How well do first-principles methods describe Ag3Mn(IO3)6 (P-1)?

Volume: calculated: PBE+U 15.5 Å³/atom; r2SCAN meta-GGA 14.86 Å³/atom | measured: 14.88 Å³/atom (293 K, diffraction)